V2Pt3Zn in P4/mmm by SevenNet-l3i5 (machine-learned potential) -> bulk elastic modulus 209 GPa
RbKF2 in R-3m by SCAN+rVV10 -> enthalpy of formation -2.95 eV per atom
monoclinic ZrTaTi2Si4 in Pm by HSE06 (remark: doubtful: it includes the strain energy of another functional's geometry) -> enthalpy of formation -0.79 eV per atom
Sc2Se3 in Pnma, +1.5% biaxial strain in the (001) plane by vdW-DF3-opt1 -> volume 20.9 Å³/atom
tetragonal Hf5Cd in P4/mmm, +2% uniaxial strain parallel to [100] by HSE06 -> computed bandgap energy 0.00 eV
tetragonal HfTiMoPd in P4mm by PBEsol -> ΘD (elastic) 310.8 K
monoclinic Ta4CN3 in Pm by r2SCAN -> volumetric mass density 13.64 g/cm3, avg. NN distance rNN 2.058 Å, unit-cell edge length a 5.302 Å, b 3.066 Å, length of lattice vector c 6.091 Å, angle β between the conventional lattice vectors a and c 106.9 degrees
TiCu2Si in P4/mmm by HSE06 (remark: doubtful: it relaxed to a cell whose proportions differ from the given one's by over 8%) -> volume 13.3 Å³/atom
hexagonal CdAg3 in P-6m2 by r2SCAN -> bulk resistivity at room temperature 3.8 uOhm cm
trigonal SrMn2Bi2 in P-3m1, constrained to the CaMn2Bi2 lattice by r2SCAN -> avg. NN distance rNN 2.944 Å, ⟨dNN⟩ (Sr site, 6-fold coordination) 3.332 Å
A15 vanadium-gallium in Pm-3n by r2SCAN (remark: without LO-TO splitting) -> highest phonon wavenumber at q = 0 (without LO–TO splitting) 265 1/cm
orthorhombic CrSe2 (chromium diselenide) in Cmcm by rVV10 -> volume 19.8 Å³/atom
rhombohedral FrYSe2 in R-3m, -0.8% uniaxial strain parallel to [11-20] by r2SCAN -> strain energy 0.381 meV atom⁻¹, applied uniaxial stress (σ > 0 for tension) -0.467 GPa
orthorhombic Ca2ZnAl in Cmcm by LDA -> enthalpy of formation -0.26 eV per atom
cubic PdGa in Pm-3m by PBEsol -> volume 14.4 Å³/atom [expt.: PdGa (P213): volume = 14.68 Å³/atom (295 K, diffraction)]
La2Y2PSbBi2 in P2/m, +2.4% biaxial strain in the (100) plane by r2SCAN -> electronic DOS in a window of about ±0.2 eV centered on the Fermi energy 0.113 states/eV per atom, strain energy 10.73 meV atom⁻¹, ⟨σ∥⟩ (tension positive) 2.229 GPa
tetragonal Li2CdSiSe4 in I-4 by PET-MAD-S 1.6 (machine-learned potential) (remark: without LO-TO splitting) -> highest phonon wavenumber at q = 0 (without LO–TO splitting) 404 1/cm
rhombohedral BaSrSeTe in R3m by WC (remark: without LO-TO splitting) -> highest phonon wavenumber at q = 0 (without LO–TO splitting) 146 1/cm
rhombohedral PbBi2SnO6 in R3 by HSE06 -> enthalpy of formation -1.16 eV per atom
Rb4Au2HCl in P2/m by HISS -> computed bandgap energy 3.17 eV
tetragonal LaYSn2 in P4/mmm by HISS -> electronic DOS in a window of about ±0.2 eV centered on the Fermi energy 0.671 states/eV per atom, elastic constant C11 66.00 GPa, elastic constant C12 78.88 GPa, elastic constant C13 33.00 GPa, elastic constant C33 116.9 GPa, elastic constant C44 9.18 GPa
tetragonal CuSn2 in I4/mcm, constrained to the AgSn2 lattice by PBEsol -> electronic DOS in a window of about ±0.2 eV centered on the Fermi energy 0.438 states/eV per atom
tetragonal In2Te5 (diindium pentatelluride) in I4/m by PBEsol (remark: doubtful) -> total (electronic + ionic) dielectric constant 24.6
cubic HfRuAl2 in F-43m by vdW-DF3-opt1 -> volume 15.6 Å³/atom